{"compound": "KMg₂ScS₄", "space_group": "No. 164", "method": "r²SCAN", "formation energy per atom [eV/atom]": -1.8}
{"compound": "RbSbS₂", "space_group": "No. 9", "method": "r2SCAN+rVV10", "formation energy per atom [eV/atom]": -0.8}
{"compound": "orthorhombic InVO₄", "method": "r2SCAN+U", "formation energy per atom [eV/atom]": -2.2}
{"compound": "Ti₃Cr₂Ge₃", "space_group": "No. 193", "method": "r²SCAN", "formation energy per atom [eV/atom]": -0.5}
{"compound": "CaRh₂O₄", "space_group": "No. 62", "method": "r²SCAN", "formation energy per atom [eV/atom]": -1.7}
{"compound": "CaRh₃Ga₂", "space_group": "No. 191", "method": "r²SCAN", "formation energy per atom [eV/atom]": -0.7}
{"compound": "FeCo9", "space_group": "P4/m", "method": "r²SCAN", "formation energy per atom [eV/atom]": 0.0}
{"compound": "Sr₂OCl₂", "space_group": "No. 72", "method": "r²SCAN", "formation energy per atom [eV/atom]": -2.9}
{"compound": "BeAl2Ta2O9", "space_group": "R-3c", "method": "HSE", "formation energy per atom [eV/atom]": -3.0}
{"compound": "TiMo₂", "space_group": "No. 139", "method": "r²SCAN", "formation energy per atom [eV/atom]": -0.1}
{"compound": "Na₄Li₈Sn₃Sb", "space_group": "No. 160", "method": "r²SCAN", "formation energy per atom [eV/atom]": -0.4}
{"compound": "Ni₃ZnAl₂", "space_group": "No. 123", "method": "r²SCAN", "formation energy per atom [eV/atom]": -0.5}
{"compound": "Cu6V2SeS7", "space_group": "R3m", "method": "r2SCAN+rVV10", "formation energy per atom [eV/atom]": -0.7}
{"compound": "CaCu₄P₂", "space_group": "No. 136", "method": "r²SCAN", "formation energy per atom [eV/atom]": -0.5}
{"compound": "IrBe", "space_group": "No. 221", "method": "r²SCAN", "formation energy per atom [eV/atom]": -0.6}
{"compound": "Ni₁₂B₃P", "space_group": "No. 6", "method": "GGA-PBEsol", "formation energy per atom [eV/atom]": -0.3}
{"compound": "Li₂MgCd₄SiTe₈", "space_group": "No. 119", "method": "r2SCAN+rVV10", "formation energy per atom [eV/atom]": -0.6}
{"compound": "ZrCd", "space_group": "No. 123", "method": "r²SCAN", "formation energy per atom [eV/atom]": -0.2}
{"compound": "PtSn₃S₈", "space_group": "No. 10", "method": "HSE06+D3", "formation energy per atom [eV/atom]": -0.5}
{"compound": "TiTaRu₄GaGe", "space_group": "No. 123", "method": "HSE", "formation energy per atom [eV/atom]": -0.9}
{"compound": "Zn₃Mn₅O₈", "space_group": "No. 81", "method": "r2SCAN+U", "formation energy per atom [eV/atom]": -1.9}
{"compound": "NiTiO₃", "space_group": "No. 161", "method": "r²SCAN", "formation energy per atom [eV/atom]": -2.5, "measured": "NiTiO3 (R-3): formation enthalpy = -1202 kJ/mol (298 K, Kubaschewski's thermochemical tables)"}
{"compound": "Sr₂PbTiO₆", "space_group": "No. 14", "method": "r²SCAN", "formation energy per atom [eV/atom]": -2.7}
{"compound": "YZr₃Rh₃PtSb₄", "space_group": "No. 160", "method": "r²SCAN", "formation energy per atom [eV/atom]": -1.2}
{"compound": "BeSiSb₂", "space_group": "No. 51", "method": "r²SCAN", "formation energy per atom [eV/atom]": 0.0}
{"compound": "Sm₃CuGeS₇", "space_group": "No. 173", "method": "HSE", "formation energy per atom [eV/atom]": -1.7}
{"compound": "Bi₅V₃O₁₅", "space_group": "No. 1", "method": "r2SCAN+U", "formation energy per atom [eV/atom]": -1.9}
{"compound": "MgMnTeO₆", "space_group": "No. 102", "method": "HSE", "formation energy per atom [eV/atom]": -1.6}
{"compound": "Al₃CP₃ON₆", "space_group": "No. 174", "method": "r²SCAN", "formation energy per atom [eV/atom]": -1.1}
{"compound": "ZnGa₂GeP₄", "space_group": "No. 121", "method": "HSE", "formation energy per atom [eV/atom]": -0.4}
{"compound": "DyCu₄Ag", "space_group": "No. 216", "method": "GGA-PBEsol", "formation energy per atom [eV/atom]": -0.3}
{"compound": "TlGaSi₇Te₁₂", "space_group": "No. 1", "method": "HSE", "formation energy per atom [eV/atom]": -0.2}